Computed values

1. Al3 As2 Sb1 (I-4m2, #119): r²SCAN formation energy from the elements -0.47 eV/atom
2. Al3 Ga2 In1 N6 (Pm, #6): revTPSS (remark: doubtful: it includes the strain energy of another functional's geometry) formation energy from the elements -0.81 eV/atom
3. LiBiO3 (R-3): revTPSS formation energy from the elements -1.24 eV/atom
4. Mn1 Ni3 (P-6m2, #187): GGA-PBEsol (remark: doubtful) formation energy from the elements 0.02 eV/atom
5. Ga1 Ge1 S8 Sb3 Sn1 (Pm, #6): PET-MAD-S 1.6 (machine-learned potential) (remark: doubtful: it includes the strain energy of another functional's geometry) formation energy from the elements -0.23 eV/atom
6. Ge1 In1 Zn1 (F-43m, #216): LDA formation energy from the elements 0.20 eV/atom
7. Cu2 Ge2 Hf1 Ti1 (Cmmm, #65): PET-MAD-S 1.6 (machine-learned potential) formation energy from the elements -0.51 eV/atom
8. Co3 Pd1 Si8 (C2/m, #12): GGA-PBEsol formation energy from the elements -0.52 eV/atom
9. ordered SnS1.5Se0.5 (P21/m, #11): r²SCAN+rVV10 (remark: doubtful: it includes the strain energy of another functional's geometry) formation energy from the elements -0.55 eV/atom
10. Au1 Cu1 Hf2 Si4 (P-4m2, #115): r²SCAN (remark: doubtful: it includes the strain energy of another functional's geometry) formation energy from the elements -0.41 eV/atom
11. ordered Sc0.8Ga0.2N (I4/mmm, #139): r²SCAN formation energy from the elements -1.76 eV/atom
12. As4 In5 N1 (R3m, #160): MACE-MPA-0 (machine-learned potential) formation energy from the elements -0.06 eV/atom
13. Sr2ZrSnO6 (Amm2): r²SCAN (remark: doubtful) formation energy from the elements -3.01 eV/atom
14. InGa3Se4 (P3m1): PBE+D4 formation energy from the elements -0.51 eV/atom
15. ReSSe (R3m): PBE+D3(BJ) formation energy from the elements -0.26 eV/atom
16. empressite (AgTe): MACE-MPA-0 (machine-learned potential) formation energy from the elements -0.07 eV/atom
17. ordered Hg0.25Zn0.75Te (P3m1, #156): GGA-PBEsol formation energy from the elements -0.31 eV/atom
18. rock-salt RbH: PET-OMat-S (machine-learned potential) formation energy from the elements -0.18 eV/atom; vs observed: formation enthalpy = -52.3 kJ/mol (powder, tabulated standard enthalpy of formation)
19. Cd1 Pb1 Te2 (Imma, #74): PET-MAD-S 1.6 (machine-learned potential) formation energy from the elements -0.45 eV/atom
20. In1 Li2 Tm1 (Fm-3m, #225): r²SCAN+rVV10 formation energy from the elements -0.28 eV/atom
21. Cu2 Pt1 (Immm, #71): PET-OMat-S (machine-learned potential) formation energy from the elements -0.12 eV/atom
22. CdZnSSe (P3m1): PBE+D3(BJ) (remark: doubtful: it includes the strain energy of another functional's geometry) formation energy from the elements -0.62 eV/atom
23. O4 V1 W1 (I-4m2, #119), started as F222: GGA-PBE formation energy from the elements -2.08 eV/atom
24. ZnHg2STe2 (P3m1): WC (remark: doubtful: it includes the strain energy of another functional's geometry) formation energy from the elements -0.23 eV/atom
25. H6 Li1 Pb1 Ti1 (F-43m, #216): WC (remark: doubtful: it includes the strain energy of another functional's geometry) formation energy from the elements 0.09 eV/atom
26. SnGe3Si2N8 (Pm): MACE-MPA-0 (machine-learned potential) formation energy from the elements -0.37 eV/atom
27. Ag2 Se4 Si1 Zn1 (P-3m1, #164): PBE+D3(BJ) formation energy from the elements -0.07 eV/atom
28. Bi2 O6 Sn1 Zn1 (R3, #146): GGA-PBE (remark: doubtful: it includes the strain energy of another functional's geometry) formation energy from the elements -1.40 eV/atom
29. Bi4 Ge1 Te7 (P-3m1, #164): r²SCAN+rVV10 formation energy from the elements -0.22 eV/atom; vs observed: formation enthalpy = -231.7 kJ/mol, or -0.2001 eV/atom (298 K, EMF)
30. O8 Ti2 V1 W1 (C2/m, #12): PW91 (remark: doubtful: it includes the strain energy of another functional's geometry) formation energy from the elements -2.65 eV/atom
31. B2 Co1 Fe1 (P21/m, #11): r²SCAN (remark: doubtful: it includes the strain energy of another functional's geometry) formation energy from the elements -0.25 eV/atom
32. ordered InAs0.5Sb0.5 (P-4m2, #115): PET-MAD-S 1.6 (machine-learned potential) formation energy from the elements -0.28 eV/atom